First-principles data

* BaAg2As2 (I4/mmm, tetragonal), P = 4 GPa: SevenNet-l3i5 (machine-learned potential) atomic volume 22.7 Å3/atom; vs measured: BaAg2As2 (I4/mmm) at ambient pressure: volume = 23.02 Å³/atom (295 K, diffraction)
* hexagonal lanthanum oxysulphide, -2% [1-100] uniaxial strain: CHGNet 0.3.0 (machine-learned potential) atomic volume 19.8 Å3/atom; vs measured: unstrained La2O2S (P-3m1): volume = 19.70 Å³/atom (diffraction)
* Ni3Ge (P63/mmc, hexagonal): r2SCAN atomic volume 11.0 Å3/atom
* Mo5V3 (Cmmm, orthorhombic): PBEsol atomic volume 14.4 Å3/atom
* Mg2Sc2Pd3Pt9 (Fmm2, orthorhombic): PBEsol atomic volume 15.2 Å3/atom
* FeNb2S6 (Cm, monoclinic), +1.6% [010] uniaxial strain: r2SCAN+D3(BJ) atomic volume 18.3 Å3/atom
* CaIn2Sb (P4/mmm, tetragonal), P = 3 GPa: AM05 atomic volume 24.6 Å3/atom
* Hg2SSe (Pmmn): r2SCAN atomic volume 22.5 Å3/atom